Within LDA, GaAlAs2 in Cm, no. 8 (uniaxially strained by +1.6% along [100], zero transverse strain) is found to have an electron effective mass of 0.05 m_e.
Within r²SCAN, Cs2K3NaO2Te in P-4m2 is found to have an electron effective mass of 0.42 m_e.
Within PBE+D3, InGa3Se4 in P3m1, no. 156 is found to have an electron effective mass of 0.09 m_e.
Within LDA, Na4Br3Cl in Pm-3m, no. 221 is found to have an electron effective mass of 0.31 m_e.
Within GGA-PBEsol, BaPbHf2O6 in Pmm2, no. 25 (+0.8% uniaxial strain parallel to [001]) is found to have an electron effective mass of 0.97 m_e.
Within r²SCAN, TiWO5 in C2, no. 5 (constrained to the HfWO5 lattice) is found to have an electron effective mass of 1.65 m_e.
Within PBEsol+D3(BJ), Sn4S7Se in P3m1, no. 156 (+4.5% uniaxial strain parallel to [0001]) is found to have an electron effective mass of 0.37 m_e.
Within GGA-PBEsol, corundum-type Mg4Ta2O9 in P-3c1 (+2.4% biaxial strain in the (11-20) plane, other dimensions held) is found to have an electron effective mass of 1.20 m_e.
Within GGA-PBE, Cs2PbF6 in Fm-3m (at 2 GPa) is found to have an electron effective mass of 1.07 m_e.
In experiments on Ga2O3 (alpha (corundum, rhombohedral), R-3c), the electron mass is 0.316 m_e (film, along c, infrared ellipsometry). corundum-type gallium oxide was studied in GLLB-SC, where its electron effective mass equals 0.27 m_e.
InGa3Se3S in P3m1, no. 156 ((0001) biaxial strain, ε = -1%) was studied in r2SCAN+D3(BJ), where its electron effective mass equals 0.19 m_e.
LaSnAlTiO6 in F-43m was studied in GGA-PBE, where its electron effective mass equals 1.14 m_e.